Simulation summary

- monoclinic BiSb3Se3Te3 (Pm): PET-OMat-S+D3(BJ) (machine-learned potential) volume 29.5 Å³ per atom
- orthorhombic Ni2Cu3La (Cmmm): optB86b-vdW volume 14.8 Å³ per atom
- monoclinic Ga3In2AlP6 (Cm): PBEsol volume 21.8 Å³ per atom
- orthorhombic CdZn3Te2Se2 (Cmm2): Stillinger-Weber (force field) volume 26.8 Å³ per atom
- Al4PSb3 (Pmm2): PBE+D3(BJ) volume 26.7 Å³ per atom
- orthorhombic HgSc3NaSb2As2 (Cmm2): PBE volume 30.5 Å³ per atom
- trigonal PtSeTe (P3m1): PET-OMat-S (machine-learned potential) volume 23.6 Å³ per atom
- Mg2GaAl3O8 (R-3m): PBE+D3(BJ) volume 9.9 Å³ per atom
- Mn3Sn (P63/mmc): PBEsol volume 13.2 Å³ per atom
- tetragonal RhLaGe3 (I4mm): WC volume 19.7 Å³ per atom
- monoclinic Pt2O2SeS (Pm): r2SCAN+rVV10 volume 14.6 Å³ per atom
- trigonal GeSi5 (P3m1): PBEsol volume 20.6 Å³ per atom
- rhombohedral BiNbLi2O6 (R-3): PBEsol volume 11.2 Å³ per atom
- cubic Pd3ZrCu4 (Im-3m): PET-OMat-S (machine-learned potential) volume 14.3 Å³ per atom
- trigonal ordered ZnS0.5Te0.5 (P3m1): PET-MAD-S 1.6 (machine-learned potential) volume 24.0 Å³ per atom
- monoclinic CuAgI2 (P2_1/m): PBE+D3(BJ) volume 27.6 Å³ per atom
- tetragonal Co2FeMn (P4/mmm): MACE-MPA-0 (machine-learned potential) volume 11.7 Å³ per atom
- rhombohedral InScO3 (R32): MACE-MPA-0+D3(BJ) (machine-learned potential) volume 12.4 Å³ per atom
- CdI2O6 (P212121): PBE+D3(BJ) volume 15.8 Å³ per atom [measured: volume = 15.86 Å³/atom (diffraction)]
- monoclinic SnHfS4 (Pc): PBEsol volume 19.8 Å³ per atom
- Ni (Fm-3m): PBEsol volume 10.4 Å³ per atom [measured: volume = 10.94 Å³/atom (diffraction)]
- trigonal GaTlPAs (P3m1): PET-OMAD-S (machine-learned potential) volume 24.9 Å³ per atom
- hexagonal Sc8Te (P-62m): r2SCAN volume 24.5 Å³ per atom
- monoclinic Hg2ZnCd2MgO6 (Cm): SevenNet-l3i5 (machine-learned potential) volume 15.9 Å³ per atom
- CdI2-type MgI2: PBE+D3(BJ) volume 33.5 Å³ per atom [measured: volume = 34.18 Å³/atom (150 K, diffraction)]
- InGa2AlO6 (R3): r2SCAN+rVV10 volume 10.0 Å³ per atom
- monoclinic ordered PdSi0.75Ge0.25 (Pm): PET-OMAD-S (machine-learned potential) volume 14.8 Å³ per atom
- monoclinic ordered Hf0.8Zr0.2Se2 (C2/m): rev-vdW-DF2 volume 24.9 Å³ per atom
- cubic BaZrO3 (Pm-3m): optB88-vdW volume 15.1 Å³ per atom [measured: volume = 14.73 Å³/atom (diffraction)]
- orthorhombic BiSrBa (Imm2): PET-MAD-S 1.6 (machine-learned potential) volume 42.0 Å³ per atom
- cubic Co2CuS4 (Fd-3m): MACE-MPA-0 (machine-learned potential) volume 15.3 Å³ per atom [measured: volume = 15.14 Å³/atom (diffraction)]
- rhombohedral Al2GaInO6 (R3): MACE-MPA-0 (machine-learned potential) volume 10.0 Å³ per atom